ZrSSe [P3̄m1, no. 164], nanosheet, 3 layers
functional: r2SCAN+rVV10
remark: doubtful
electron affinity: 5.75 eV

ordered Sb₂Se₁.₅Te₁.₅ [C2/m, no. 12]
functional: PBE+D3(BJ)
mean spacing of the layers: 9.666 Å

ordered In₀.₅Ga₀.₅Se [P3̄m1, no. 164], nanosheet, 2 layers
functional: PBE+D3(BJ)
cleavage energy: 0.29 J/m2

PtPdZn2 [Pmmm]
functional: PBEsol
remark: without LO-TO splitting
highest zone-center phonon frequency: 214 cm-1

ordered CGe₀.₅Si₂.₅ (010) surface [Cm, no. 8], 10.6 Å film
functional: PBE
surface energy: 0.87 J/m2

VWN₂ (100) surface [Imm2, no. 44], 7.1 Å film
functional: MACE-MPA-0 (machine-learned potential)
surface energy: 2.04 J/m2

HfVO₄ [Pc, no. 7]
functional: HSEsol
computed band gap: 2.37 eV

LuAlO3 [R3c], (11-20) surface, 5.2 Å film
functional: PBE
surface energy: 1.21 J/m2

chalcopyrite copper aluminum diselenide (110) surface, 10.0 Å film
functional: RPBE
electron affinity: 3.88 eV

silicon-III (110) surface, 7.1 Å film, hydrogen-capped
functional: r2SCAN
remark: doubtful: it includes the strain energy of another functional's geometry
surface energy relative to the bulk and H2 molecules: 0.048 J/m²

zinc-blende ZnSe
functional: PET-OMAD-S (machine-learned potential)
volume: 22.4 Å³/atom
experiment: volume = 22.76 Å³/atom (diffraction)

Pb₂SnSe₂Te [I4/mmm, no. 139]
functional: LDA
computed band gap: 0.00 eV

platinum ditelluride (101̄0) surface [P3̄m1, no. 164], 3.5 Å film
functional: WC
electron affinity: 4.45 eV

Na₂CdPb (110) surface [F4̄3m, no. 216], 10.6 Å film
functional: r2SCAN
work function: 2.99 eV

WMo₂, (110)-oriented film, about 9 Å thick, with Re for the outermost Mo
functional: PBEsol
work function: 5.01 eV

ordered Na₀.₅Li₀.₅Ag₃ [C2/m, no. 12], neutral vacant sodium site, 32-atom cell
functional: PBE
mean outward shift of the defect site's first shell of neighbours: -0.075 Å
largest shift of a host atom: 0.105 Å

rock-salt lithium fluoride, silver incorporated on the lithium sublattice, 1 in 16
functional: MACE-MPA-0 (machine-learned potential)
substitution energy: 5.09 eV

nickel(II) sulfide (101) surface [P4₂/mmc, no. 131], 5.7 Å film
functional: PBEsol
mean distance to the nearest neighbour: 2.124 Å
distance between the film's outermost nuclei: 3.545 Å
shortest distance between two atoms: 2.096 Å

Zr₄Nb₂C₃N₃ [Pm, no. 6]
functional: PET-OMat-S (machine-learned potential)
bulk modulus: 245 GPa

GeSeS [Cc, no. 9]
functional: GLLB-SC
mean electron effective mass: 0.43 m_e

SnGe [Fmmm], Zn substituting for Ge, under +3% of biaxial strain in the (001) plane, 10% Zn
functional: PBE
remark: doubtful
mean distance from the doped site to its 5 nearest neighbours: 2.866 Å

BYNO (110) surface [Fm3̄m, no. 225], 12.0 Å film
functional: r2SCAN+rVV10
surface energy: 1.58 J/m2

NiTi₂ [Fm3̄m, no. 225]
functional: PBEsol
density of states within about 0.2 eV of the Fermi level: 1.792 states/eV per atom

wolframite indium niobate, tungsten incorporated on the niobium sublattice, 1 in 4
functional: r2SCAN
lattice constant a: 4.869 Å
lattice constant b: 5.806 Å
lattice constant c: 5.142 Å
mean distance from the doped site to its 6 nearest neighbours: 1.984 Å
change in volume per atom: -0.129 %